[evGW0@r2SCAN] Rb2SeSO5 in P1: calculated lowest direct bandgap = 7.386 eV
[HSE06] FrBaF3 in R3c: calculated band gap = 7.2 eV
[PBEsol+DMFT] Fe3Ga in Immm, +2% uniaxial strain along [010], other dimensions held: largest persistent d-electron local moment in the paramagnet = 1.857 μB, max. instantaneous d moment = 2.376 μB
[HSE12s] Co4Ga3Ge in P4/mmm, +0.5% uniaxial strain along [110]: volume per atom = 15 Å^3/atom
[PBEsol+DMFT] iron orthoniobate in F222: largest persistent d-electron local moment in the paramagnet = 4.688 μB, max. instantaneous d moment = 4.718 μB
[HSE06] Mg3CdS3Se in Cm: volume per atom = 24 Å^3/atom
[AM05] TaVPt2 in P4/mmm (remark: doubtful: it includes the strain energy of another functional's geometry): energy of mixing ΔE_mix (reference states: VPt and TaPt, both in space group P4/mmm) = -8.961 meV per atom
[r2SCAN] zinc-blende CdSe in F-43m, -1% biaxial strain in the (110) plane: lowest zone-centre optic mode frequency (negative when imaginary) = 166.2 1/cm, lattice thermal conductivity (κ_xx + κ_yy + κ_zz)/3 at 300 K = 8.517 W/m·K, average lattice thermal conductivity of the isotopically pure crystal at 300 K = 8.856 W/m·K [experiment: unstrained CdSe (P63mc): thermal conductivity = 9 W/(m K) (295 K)]
[GAM] In4N2PSb in P3m1, -2% biaxial strain in the (0001) plane (remark: without LO-TO splitting): highest optical phonon frequency at Γ = 467 1/cm
[PBEsol] CsRbSn2F6 in Amm2: bulk modulus B = 15 GPa
[OFR2] MoTeS4 in P2/m, +3% biaxial strain in the (100) plane, other dimensions held: density of states within about 0.2 eV of the Fermi energy = 0.226 states/eV per atom, spin polarisation in the vicinity of the Fermi level = 99.24 %, largest on-site spin moment = 1.821 μB
[PBEsol] Mg3CaO4 in Pmmm: calculated lowest direct bandgap = 3.973 eV
[GW (G₀W₀@HSE06)] LiCuF2 in R-3m: calculated band gap = 4.4 eV
[HISS] gamma-GaSe in R3m, +3% shear strain between [11-20] and [1-100]: calculated band gap = 2.2 eV [experiment: unstrained GaSe (R3m): band gap = 2.0 eV]
[HSE06] Au5Ag in P-62m: density of states within about 0.2 eV of the Fermi energy = 0.241 states/eV per atom
[GFN1-xTB (tight binding)] cubic boron nitride, +3% shear strain between [110] and [001]: lowest zone-centre optic mode frequency (negative when imaginary) = 972.8 1/cm
[vdW-DF2] MgAu2ZnGa in P3m1: density of states within about 0.2 eV of the Fermi energy = 0.293 states/eV per atom
[r2SCAN] GeSi2C2Sn in P3m1: volume per atom = 16 Å^3/atom
[PBEsol] MnAlSi in Pnma: volume per atom = 12 Å^3/atom
[BEEF-vdW] IrCoGeSi in Pmn21: volume per atom = 14 Å^3/atom
[TM] Li2TiO3 in Imm2 (remark: doubtful): average electron effective mass = 0.97 m0
[HSE06] Zn4Pt2GaSi in P-6m2: ΔE_f = -0.5 eV per atom
[HSE06+D3(BJ)] P2Te3 in C2/m: calculated band gap = 0.2 eV
[HSE12] CaFe2Si2 in I4/mmm, -2% uniaxial strain along [100]: density of states within about 0.2 eV of the Fermi energy = 0.321 states/eV per atom, spin polarisation in the vicinity of the Fermi level = -22.26 %, largest on-site spin moment = 3.181 μB